| Compound | Symmetry | System | Theory | Remark | Result | lab value |
|---|---|---|---|---|---|---|
| B2 MnPd | Pm-3m | +1.8% shear strain between [110] and [001] | rVV10 | not the ground state; doubtful | Fermi velocity averaged over the Fermi surface 4.781 10⁵ m/s | - |
| Ba2Zn2SiGe | P-6m2 | - | r2SCAN+SOC | - | cell volume per atom 27 Å³ per atom | - |
| Li2CrOBr5 | Cm | - | PBEsol | - | lowest zone-centre optic mode frequency (negative when imaginary) 14.58 cm-1 | - |
| RbKSn2Sb2 (rubidium potassium tin antimonide) | P4mm | - | PBEsol | - | enthalpy of formation -0.2 eV atom⁻¹ | - |
| PbZn3S2Se2 | Pm | in the HgZn3S2Se2 lattice | HISS | - | calculated VBM–CBM gap 1.5 eV | - |
| ordered CdS0.625Te0.375 | P3m1 | - | PET-MAD-S 1.6 (machine-learned potential) | - | bulk modulus K 50 GPa | - |
| BaNiSn2 | R-3m | - | PBEsol | without LO-TO splitting | maximum zone-center phonon frequency (no LO-TO splitting) 185 cm-1 | - |
| TeOF2 | Pca21 | - | SevenNet-0+D3(BJ) (machine-learned potential) | - | lowest zone-centre optic mode frequency (negative when imaginary) 38.65 cm-1 | - |
| IrPO4 | I41md | - | r2SCAN | - | enthalpy of formation -1.3 eV atom⁻¹ | - |
| Rb2CdCl2Br2 | I4/mmm | - | HSE06 | - | enthalpy of formation -1.7 eV atom⁻¹ | - |
| InAlTe3 (indium aluminum telluride) | P21/m | - | r2SCAN | - | lowest zone-centre optic mode frequency (negative when imaginary) 20.27 cm-1 | - |
| Ir2Ni2GeSi | P4mm | - | rev-vdW-DF2 | - | calculated VBM–CBM gap 0.0 eV | - |
| chalcopyrite CuAlSe2 | - | +2% equibiaxial strain in (100) | PBEsol | without LO-TO splitting | maximum zone-center phonon frequency (no LO-TO splitting) 356 cm-1 | - |
| intermetallic AgLa2Y | P4/mmm | - | PET-OMAD-S (machine-learned potential) | - | cell volume per atom 29 Å³ per atom | - |
| SiO2 | Pbca | - | PBEsol | without LO-TO splitting | maximum zone-center phonon frequency (no LO-TO splitting) 965 cm-1 | SiO2 (P42/mnm): highest zone-centre phonon = 966.2 cm⁻¹ (Raman) |
| KY2F7 (potassium yttrium fluoride) | Cmmm | - | PBEsol | - | electron effective mass 0.60 m_0 | - |
| SrNiZn2 | R3m | on the lattice of SrNiCu2 | PET-OMat-S (machine-learned potential) | without LO-TO splitting | maximum zone-center phonon frequency (no LO-TO splitting) 254 cm-1 | - |
| Cu2CdSiS4 | Pc | - | PBEsol | - | transverse sound velocity vt of the polycrystalline aggregate 2.624 km/s; elastic-constant Debye temperature TD 330.4 K | - |
| intermetallic Sr2CdBi2 | Cmc21 | in the Sr2MgBi2 lattice | PBEsol+D3 | doubtful: the gap is so narrow that the bands may be crossed or inverted | calculated direct band gap 0.019 eV | - |
| RbLiTeO4 | I-4 | - | r2SCAN+D3(BJ)-ATM | - | εs 5 | - |
| intermetallic Sc4HfZrCo6 | I4/mmm | - | r2SCAN+rVV10 | - | density of electronic states g(E) within roughly 0.4 eV on either side of the Fermi level 0.386 states/eV per atom; spin polarisation near the Fermi level 38.94 %; maximum local spin moment 1.155 Bohr magnetons | - |
| intermetallic SrTaIr | P4/nmm | - | SCAN | - | calculated VBM–CBM gap 0.0 eV | - |
| InGaP2 | R-3m | - | HISS | - | cell volume per atom 23 Å³ per atom | - |
| intermetallic HfTaGa | Ima2 | - | r2SCAN | - | resistivity ρ at 300 K 34 μΩ cm | - |
| intermetallic Mg2CuAl | Amm2 | - | HSE06 | - | lowest zone-centre optic mode frequency (negative when imaginary) 108.2 cm-1 | - |
| Hg7Se3Te4 | R3m | - | PET-MAD-S 1.6 (machine-learned potential) | - | lowest zone-centre optic mode frequency (negative when imaginary) 12.19 cm-1 | - |
| Ni2PtPd | P4/mmm | - | r2SCAN | - | magnetic moment 0.6 μB/atom | - |
| intermetallic YbPdAu4 | F-43m | - | PBEsol | - | bulk modulus K 136 GPa | - |
| Ba2Mg2P2O | I4/mmm | - | WC | doubtful: it includes the strain energy of another functional's geometry | enthalpy of formation -1.5 eV atom⁻¹ | - |
| hcp Fe | - | +1.5% (11-20) biaxial strain, out-of-plane dimension fixed | HSE06 | without LO-TO splitting | maximum zone-center phonon frequency (no LO-TO splitting) 308 cm-1 | - |
| MgY2ScAs | P4/mmm | - | HSE06 | - | cell volume per atom 30 Å³ per atom | - |
| MoFe2ScN | P4/mmm | - | r2SCAN+rVV10 | not the ground state; doubtful: it includes the strain energy of another functional's geometry | enthalpy of formation -0.2 eV atom⁻¹ | - |